First-principles data

BaLa2ZrO6 [P21/c], -2% uniaxial strain along [010] | PBEsol | cell parameter a: 10.25 Å | unit-cell parameter b: 5.420 Å | c lattice constant: 6.037 Å | crystal density: 5.965 g/cm3 | ⟨dNN⟩: 2.207 Å | shortest bond length from O to its first coordination sphere: 2.080 Å
calcite-type GaBO3 [R-3c] | PBEsol | cell parameter a: 4.590 Å | c lattice constant: 14.17 Å | crystal density: 4.952 g/cm3 | ⟨dNN⟩: 1.505 Å [lab value: a = 4.571, c = 14.192 Å (single crystal, 293 K, single-crystal X-ray diffraction)]
C15 V2Zr | PBE | cell parameter a: 7.358 Å | crystal density: 6.440 g/cm3 | ⟨dNN⟩: 2.751 Å [lab value: a = 7.416 Å (MgCu2 type), density = 6.4 g/cm³]
Cu2O (copper oxide) [Pn-3m, #224] | PBE | cell parameter a: 4.299 Å | crystal density: 5.983 g/cm3 | ⟨dNN⟩: 1.861 Å | shortest bond length from Cu to its first coordination sphere: 1.861 Å | longest Cu–neighbour distance in the first coordination sphere: 1.861 Å [lab value: a = 4.27 Å (cubic, 300 K), density = 6 g/cm³ (cubic, 298 K)]
Li3FeN2 (lithium iron nitride) [Ibam, #72], +0.5% uniaxial strain along [010] | PBEsol | cell parameter a: 4.752 Å | unit-cell parameter b: 9.446 Å | c lattice constant: 4.610 Å | crystal density: 3.360 g/cm3 | ⟨dNN⟩: 1.976 Å | shortest bond length from N to its first coordination sphere: 1.889 Å [lab value: Li3FeN2 (Ibam): a = 4.872, b = 9.677, c = 4.792 Å (powder, X-ray diffraction, on the paper's own axes)]
BaBrNSr [R3m, #160] | PBEsol | cell parameter a: 3.988 Å | c lattice constant: 22.81 Å | crystal density: 5.055 g/cm3 | ⟨dNN⟩: 2.813 Å
CoZrP2 (cobalt zirconium phosphide) [P4/nmm, #129] | PBE | cell parameter a: 3.596 Å | c lattice constant: 8.913 Å | crystal density: 6.111 g/cm3 | ⟨dNN⟩: 2.440 Å | shortest bond length from P to its first coordination sphere: 2.240 Å | longest P–neighbour distance in the first coordination sphere: 2.738 Å
ZrNiSi2 (zirconium nickel silicide) [Pmn2_1, #31] | PBE | cell parameter a: 3.877 Å | unit-cell parameter b: 5.717 Å | c lattice constant: 5.226 Å | crystal density: 5.910 g/cm3 | ⟨dNN⟩: 2.465 Å | shortest bond length from Si to its first coordination sphere: 2.365 Å
Br2Ni2OS [Pmm2, #25], at 3 GPa | rev-vdW-DF2 | cell parameter a: 3.283 Å | unit-cell parameter b: 4.233 Å | c lattice constant: 7.425 Å | crystal density: 5.234 g/cm3 | ⟨dNN⟩: 2.200 Å | shortest bond length from Br to its first coordination sphere: 2.356 Å
ScTaBi2Cl2 (scandium tantalum bismuth chloride) [P2/m, #10], at 4 GPa | PBE+D3(BJ) | cell parameter a: 6.181 Å | unit-cell parameter b: 3.157 Å | c lattice constant: 6.805 Å | crystal density: 8.951 g/cm3 | ⟨dNN⟩: 2.634 Å | Bi-site bond length averaged over the 6 nearest neighbours: 3.114 Å
LiMnO2 (lithium manganese oxide) [P2/c, #13] | PBE | cell parameter a: 2.798 Å | unit-cell parameter b: 5.733 Å | c lattice constant: 5.462 Å | crystal density: 4.142 g/cm3 | ⟨dNN⟩: 1.950 Å | cell angle beta (conventional cell): 120.8 ° [lab value: LiMnO2 (orthorhombic, Pmmn): density = 4.2 g/cm³]
RbLiTe2 [P63/mmc], at 1.5 GPa | PBEsol | cell parameter a: 4.724 Å | c lattice constant: 13.95 Å | crystal density: 4.282 g/cm3 | ⟨dNN⟩: 2.995 Å | Rb-site bond length averaged over the 6 nearest neighbours: 3.454 Å